Computed values

[r2SCAN+rVV10] C15H12N2OS in P-1: hole mass (at 17° from a) = 3.4 m_e, hole mass (at 22° from the normal to the ab plane) = 6.8 m_e, hole mass (at 15° from b) = 9.3 m_e
[r²SCAN] wurtzite magnesium sulphide in P63mc: shear modulus = 21.0 GPa, Young's modulus = 56.3 GPa, Poisson ratio = 0.34, density = 2.06 g/cm³, hydrostatic bulk modulus = 59.7 GPa, universal anisotropy index = 0.02; vs experiment: MgS (Fm-3m): bulk modulus 78.9 GPa (powder, high-pressure equation of state); MgS (cubic, Fm-3m): density 2.68 g/cm³ (theoretical density)
[r2SCAN+rVV10] LiPb2BiTe4 in P2/m: mean Bader basin volume (Li) = 4.4 Å³, mean Bader basin volume (Pb) = 27.2 Å³, mean Bader basin volume (Bi) = 26.7 Å³, mean Bader basin volume (Te) = 42.0 Å³
[r²SCAN] Sc-Zr-Al compound Sc4ZrAl5 in P4/mmm (remark: metallic, and in good metals electrons carry most of the heat): bulk over shear modulus = 2.49, longitudinal sound speed = 6.14 km/s, transverse sound speed = 3.14 km/s, mean sound speed = 3.52 km/s, Debye temperature = 391 K, minimum lattice thermal conductivity = 0.97 W/(m K)
[r²SCAN] strontium palladium gold silicide (SrPdAuSi2) in I-4m2: mean Bader basin volume (Sr) = 17.3 Å³, mean Bader basin volume (Pd) = 20.3 Å³, mean Bader basin volume (Au) = 23.3 Å³, mean Bader basin volume (Si) = 17.3 Å³
[r²SCAN] Zr-In-Bi compound Zr12In3Bi in Pmmm: electrons per atom (filled shells, Zr 4d) = 3.1, band centre from the Fermi level (filled shells, Zr 4d) = -1.42 eV, electrons per atom (filled shells, In 5s) = 1.1, band centre from the Fermi level (filled shells, In 5s) = -6.25 eV, electrons per atom (filled shells, In 5p) = 2.6, band centre from the Fermi level (filled shells, In 5p) = -2.23 eV
[r²SCAN] Ag2AcBSe4 in I222: electron effective mass = 0.49 electron masses
[r²SCAN] Sr-Al compound Sr4Al5 in P63/mmc: absorption of a small sphere in water (400 to 700 nm) = 19 μm²/μm³, absorption of a small sphere in water (700 to 1350 nm) = 5.6 μm²/μm³
[r2SCAN+rVV10] La-Ru compound La2Ru in C2/m: reflectance (450 nm) = 57 %, reflectance (550 nm) = 57 %, reflectance (633 nm) = 56 %, reflectance (650 nm) = 55 %
[r²SCAN] Mn-Au-Zn compound MnAu8Zn5 in I-4: sizes of spin moments (with spin-orbit coupling, Mn) = 4.19 μB
[r²SCAN] scandium gallium sulfide (Sc6GaS5) in C2/m: volume = 18 Å³ per atom
[r2SCAN+rVV10] rubidium beryllium scandium telluride (RbBeScTe3) in Cmcm: distance to the next valence band = 0.20 eV
[HSE06] spinel Cr2CuTe4: calculated band gap = 0.0 eV
[r2SCAN+rVV10] Cs3GeTe3 in C2/c: distance to the next valence band = 0.00 eV
[r²SCAN] magnesium manganese rhodium phosphide (MgMn3Rh3P4) in P-6m2: resistivity times mean free path along worst axis = 33.3 ×10⁻¹⁶ Ω m²
[r²SCAN] Hf-Co-Cu compound Hf2Co2Cu in Immm: quadrupole coupling size (Co) = 2.18 MHz, highest NQR line (Co) = 0.436 MHz, field gradient Vzz (Cu) = 5.26 ×10²¹ V/m², field gradient's asymmetry (Cu) = 0.83, quadrupole coupling size (Cu) = 28.0 MHz, highest NQR line (Cu) = 15.5 MHz